Simulation summary

## Pt3NiS8 (space group R-3m), +0.8% biaxial strain in the (10-10) plane
r²SCAN+D3(BJ) results
strain energy Es: 0.723 meV per atom
⟨σ∥⟩ (tension positive): 0.867 GPa

## HfSi4TiZr4 (space group No. 83), +2% biaxial strain parallel to (001)
DFT (r2SCAN) results
mean atomic volume: 18.5 Å^3/atom

## CoGaU (space group No. 189), +2.4% biaxial strain parallel to (0001)
DFT (PBEsol) results
mean atomic volume: 16.1 Å^3/atom

## Al2NiRh (space group No. 225)
DFT (r2SCAN) results
mean atomic volume: 12.6 Å^3/atom

## Ge2PbTe4Tl2 (space group No. 12)
DFT (r2SCAN) results
remark: doubtful
effective mass of electrons: 0.29 mₑ

## SiTi3 (space group No. 223), lattice fixed to that of V3Si
rev-vdW-DF2 results
calculated bandgap: 0.00 eV

## BrC3N (space group No. 11)
HSE06+D3 results
calculated minimum direct band gap: 4.961 eV
directional harmonic mean hole mass ⟨1/mh*⟩⁻¹: 1.650 mₑ

## GeO8V3 (space group No. 71)
hybrid DFT (HSE06) results
largest local magnetic moment (spin contribution): 1.043 μB

## As4Cd2GeSi (space group No. 1)
hybrid DFT (HSE06) results
calculated bandgap: 0.00 eV

## La2MgO6Ta (space group No. 148), -2% biaxial strain parallel to (11-20)
DFT (r2SCAN) results
mean atomic volume: 12.4 Å^3/atom

## AuCo2Sn4 (space group No. 166), P = 2.5 GPa
hybrid DFT (HSE06) results
calculated bandgap: 0.00 eV

## CoTa3W2 (space group No. 65)
DFT (PBEsol) results
density of states N(E) averaged over approximately EF ± 0.4 eV: 0.777 states/eV per atom
spin polarization near EF: 5.74 %
largest local magnetic moment (spin contribution): 0.808 μB

## Mg2PbSe4Zn (space group No. 6)
DFT (LDA) results
mean atomic volume: 25.6 Å^3/atom

## Al2GaN4Sc (space group No. 6), Pm site ordering, fraction of unlike pairs = 62%
evGW0@r²SCAN results
calculated bandgap: 4.60 eV

## Fe7Ni2 (space group No. 162)
PBEsol+DMFT results
largest lasting magnetic moment of any d shell in the paramagnetic regime: 2.073 μB
largest instantaneous d-shell moment m_inst: 2.508 μB

## CdMgO4Pb2 (space group No. 25), lattice fixed to that of MgCdSn2O4
HSE06+D3 results
photon energy at which the absorption coefficient reaches 10 μm⁻¹: 2.301 eV
R at 589 nm: 23.10 %
refractive index at 589 nm: 2.842
extinction coefficient k at 589 nm: 0.150
refractive index at 193 nm: 1.831
extinction coefficient k at 193 nm: 1.115

## AsLa4Te7 (space group No. 115)
DFT (PBEsol) results
bulk modulus: 62 GPa

## Bi2CsMg2Rb (space group No. 99)
DFT (r2SCAN) results
bulk modulus: 18 GPa

## AuSbSn (space group No. 198), +1% biaxial strain parallel to (001)
DFT (r2SCAN) results
theoretical density: 9.585 g cm⁻³
average nearest-neighbor distance ⟨dNN⟩: 2.782 Å
distance from antimony to the closest atom in its first coordination shell: 2.780 Å
maximum distance from Sb to its first-shell neighbors: 2.887 Å
out-of-plane strain normal to (001): -0.643 %

## CuGa2Hf2Ni3 (space group No. 156), +1.5% uniaxial deformation along [0001]
PET-OMat-S (machine-learned potential) results
mean atomic volume: 14.7 Å^3/atom

## C2N2Se3 (space group No. 62)
GW (G₀W₀@r²SCAN) results
calculated minimum direct band gap: 3.979 eV

## Al5Cu2 (space group No. 166), +0.8% biaxial strain parallel to (0001)
SevenNet-l3i5 (machine-learned potential) results
strain energy Es: 0.695 meV per atom
⟨σ∥⟩ (tension positive): 0.920 GPa

## AgNi2Sn6 (space group No. 12)
SevenNet-l3i5 (machine-learned potential) results
remark: without LO-TO splitting
highest optical phonon frequency at Γ: 155 1/cm

## Ge3Pd2Sc2 (space group No. 63)
PET-OMat-S (machine-learned potential) results
lowest zone-center optical phonon frequency (negative if imaginary): 36.72 1/cm

## Ag2IrMo2Pt3 (space group No. 25)
hybrid DFT (HSE06) results
mean atomic volume: 15.3 Å^3/atom

## ordered CdS0.25Te0.75 (space group No. 160)
DFT (r2SCAN) results
ΔHf: -0.58 eV atom⁻¹

## Mn2Ti (space group No. 227), parallel spins
WC results
density of states N(E) averaged over approximately EF ± 0.2 eV: 1.314 states/eV per atom
spin polarization near EF: 10.51 %
largest local magnetic moment (spin contribution): 0.465 μB

## AlH5Li2 (space group No. 123)
optB88-vdW results
calculated minimum direct band gap: 2.430 eV

## cubic perovskite NbO3Sr, P = 10 GPa
optB86b-vdW results
mean atomic volume: 12.8 Å^3/atom
observed: NbO3Sr (Pnma) at ambient pressure: volume 13.07 Å³/atom (diffraction)

## Pd4RhSc5 (space group No. 123), -1% biaxial strain parallel to (100)
MACE-MPA-0 (machine-learned potential) results
strain energy Es: 1.421 meV per atom
⟨σ∥⟩ (tension positive): -1.264 GPa

## Mg2NY6 (space group No. 225), -2.4% biaxial strain parallel to (001)
hybrid DFT (HSE06) results
mean atomic volume: 26.1 Å^3/atom

## FeNi3V2 (space group No. 123)
DFT (PBEsol) results
lattice constant a: 2.479 Å
c: 10.92 Å
theoretical density: 8.264 g cm⁻³
average nearest-neighbor distance ⟨dNN⟩: 2.479 Å